First-principles data

spinel zinc cobaltite / HSE06+D3 / lattice constant a 8.006 Å [expt.: a = 8.047 Å (spinel)]
alpha-potassium lutetium tungstate / r2SCAN+D4 / lattice constant a 10.589 Å / lattice constant b 10.215 Å / lattice constant c 7.468 Å / cell angle β 130.78 degrees [expt.: a = 10.576, b = 10.214, c = 7.487 Å (single crystal, single-crystal X-ray diffraction, on the paper's own axes)]
ilmenite-type cobalt titanate / PBE / lattice constant a 5.064 Å / lattice constant c 13.998 Å [expt.: a = 5.052, c = 13.939 Å (diffraction)]
fcc platinum / OFR2 / lattice constant a 3.923 Å [expt.: a = 3.916 Å (fcc)]